[PBE] B19 MoPt: cell parameter a = 4.501 Å; vs experiment: a = 4.475, b = 2.729, c = 4.914 Å (on the paper's own axes)
[r²SCAN-L] cotunnite (plumbous chloride): cell parameter a = 7.657 Å, b = 4.555 Å, cell length c = 9.165 Å; vs experiment: a = 7.608, b = 4.525, c = 9.03 Å (diffraction, on the paper's own axes)
[HSE06] calcium ferrite-type strontium indium oxide: cell parameter a = 9.847 Å, b = 3.268 Å, cell length c = 11.514 Å; vs experiment: a = 9.809, b = 3.265, c = 11.449 Å (diffraction, on the paper's own axes)
[r2SCAN] orthorhombic Pd₂Ga in No. 62: cell parameter a = 5.540 Å, b = 4.055 Å, cell length c = 7.798 Å; vs experiment: a = 5.493, b = 4.064, c = 7.814 Å (diffraction, on the paper's own axes)